Crystal; Symmetry; System; Theory; Remark; Result; experimental value
RuSi2; Fm-3m, #225; in the CoSi2 lattice; DFT-PBE; -; frequency of the lowest Γ-point optical mode (negative values denote imaginary frequencies) 374.4 cm⁻¹; -
YSc2AlN4; C2; -; WC; doubtful: it includes the strain energy of another functional's geometry; E_f -1.94 eV per atom; -
GdRh3B; Pm-3m; -; MACE-MPA-0 (machine-learned potential); -; average volume per atom 15.0 Å³ per atom; volume = 14.64 Å³/atom (diffraction)
AlBN2; P3m1, #156; pressure: 10 GPa; HSE06@PBE; -; theoretical minimum direct band gap 6.433 eV; -
Sn2HfO6; I4/mmm, #139; -; GW (G0W0@PBEsol); -; theoretical band gap 1.75 eV; -
RhIrO4; Pmn21; +0.75% uniaxial strain along [100]; DFT-PBEsol; -; average volume per atom 10.5 Å³ per atom; -
SnPb4S4Se; R3m, #160; under biaxial strain of -2.4% in the (11-20) plane; SevenNet-l3i5 (machine-learned potential); -; average volume per atom 26.5 Å³ per atom; -
corundum-type Ti2O3; R-3c; -; SevenNet-l3i5 (machine-learned potential); -; average volume per atom 10.6 Å³ per atom; volume = 10.53 Å³/atom (diffraction)
Pb4GeSn3; P2, #3; -; DFT (LDA); -; DOS near EF (about ±0.2 eV) 0.122 states/eV per atom; -
Hg2BrI; I4mm, #107; -; DFT-r2SCAN; -; "ρ_calc 7.257 g/cm^3; mean nearest-neighbour (NN) spacing 2.634 Å; unit-cell parameter a 4.912 Å; lattice parameter c 11.53 Å; average distance from the Br site to its first coordination shell 2.594 Å"; -
Pd3Rb2Te4; Fddd, #70; -; DFT-PBE; -; average volume per atom 33.3 Å³ per atom; -
GaAlSc2O6; R3, #146; in the In2AlGaO6 lattice; DFT-PBE; -; "mean nearest-neighbour (NN) spacing 2.013 Å; mean distance between the scandium site and the 6 closest atoms 2.168 Å"; -
CrTaN2; P-6m2, #187; -; MACE-MPA-0 (machine-learned potential); -; bulk modulus K 201 GPa; -
PtTiSSe3; P3m1, #156; -; DFT-PBE; -; DOS near EF (about ±0.2 eV) 0.306 states/eV per atom; -
rutile GeO2; -; -; DFT-r2SCAN; doubtful: it includes the strain energy of another functional's geometry; E_f -1.85 eV per atom; formation enthalpy = -580 kJ/mol (α, tetragonal)
CoRuMo2Ta4; R-3m, #166; -; MACE-MPA-0 (machine-learned potential); without LO-TO splitting; maximum zone-center phonon frequency (no LO-TO splitting) 231 cm⁻¹; -
Sn2Rb2H5Br; P4/mmm, #123; -; rSCAN; doubtful; DOS near EF (about ±0.2 eV) 0.056 states/eV per atom; -
CuCrSeTe; P3m1, #156; +1.6% uniaxial deformation along [0001], cell otherwise fixed; DFT (LDA); -; net magnetization 0.76 Bohr magnetons per atom; -
Co2W2CS; Pmn2_1, #31; -; DFT-PBEsol; doubtful: it includes the strain energy of another functional's geometry; E_f 0.07 eV per atom; -
B20 NiSi; P2_13, #198; -; DFT-PBE; -; "unit-cell parameter a 4.518 Å; ρ_calc 6.250 g/cm^3; mean nearest-neighbour (NN) spacing 2.365 Å; shortest center-to-vertex distance in the Si coordination polyhedron 2.365 Å; maximum first-shell bond length around silicon 2.450 Å"; NiSi (Pnma): density = 5.92 g/cm³
ScSbS3; C2/m; -; PBE+D3(BJ); -; "ρ_calc 4.196 g/cm^3; mean nearest-neighbour (NN) spacing 2.554 Å; unit-cell parameter a 13.18 Å; b-axis length 3.579 Å; lattice parameter c 8.830 Å; conventional-cell β 91.70 deg"; -
LiGe2N3; Cmc2_1, #36; -; SCAN; doubtful: it includes the strain energy of another functional's geometry; E_f -0.43 eV per atom; -
MgCuZnO3; P3m1; on the lattice of MgCdZnO3; DFT-PBEsol; -; "DOS near EF (about ±0.2 eV) 0.572 states/eV per atom; spin polarization near the Fermi level -54.47 %; isotropic shear modulus μ (Hill approximation) 38.50 GPa; E_Hill 98.43 GPa; elastic stiffness c11 148.1 GPa; elastic stiffness c12 55.07 GPa"; -
TiZrPb2O6; R3m, #160; -; PBEsol+U; -; average volume per atom 13.3 Å³ per atom; -